First-principles data

monoclinic SnGeSi₁₄ in Cm was studied in DFT-PBEsol, where its density equals 2.897 g/cm³, its mean distance to the nearest neighbour equals 2.363 Å, its lattice constant a equals 12.83 Å, its lattice constant b equals 7.763 Å, its lattice constant c equals 9.295 Å and its β of the conventional cell equals 133.6 °. A (112̄0) slab of trigonal Zn₄S₃Se in P3m1 (7.7 Å thick layer) was studied in DFT-HSE06, where its electron affinity equals 3.06 eV. A free-standing 2D crystal of trigonal PtS₂ in P3̄m1 (4 layers thick) was studied in DFT-HSE06, where its computed band gap equals 0.91 eV. As measured, PtS2 (1T layered, P-3m1) has a band gap of 1.03 eV (few layers, film, 3.8 nm, 77 K, STS). Within LAK, a (112̄0) slab of O3-type NaCrS₂ (7.1 Å thick layer) is found to have a net moment of 0.75 μB/atom.